Computed values

TlBiMoO6 [Fmm2] | r²SCAN+U | volume 14.8 A^3/atom
Nd3CuAl5 [P2/m], non-spin-polarized | r²SCAN | volume 22.6 A^3/atom
ZrBe4Al8H [I4/mmm], non-spin-polarized | r²SCAN | volume 13.1 A^3/atom
Si3BC3P [P3m1] | r²SCAN | volume 10.8 A^3/atom
Y5IrPt2As2 [Cmcm] | r²SCAN+rVV10 | volume 22.9 A^3/atom
Li2Y2Cu2P3 [P-3m1] | r²SCAN | volume 16.5 A^3/atom
PaIrZn [Pnma] | GGA-PBEsol | volume 18.4 A^3/atom
pyrochlore Tl2Pt2O7 | r²SCAN+rVV10 | volume 11.9 A^3/atom
PdAuGa2 [P21] | GGA-PBE | volume 16.4 A^3/atom
Pb7HgI16 [C2/m] | rev-vdW-DF2 | volume 41.7 A^3/atom
GdNiBC [P4/nmm] | r²SCAN | volume 12.3 A^3/atom
CuSe [P-3m1] | r²SCAN | volume 20.5 A^3/atom [observed: CuSe (P63/mmc): volume 19.31 Å³/atom (diffraction)]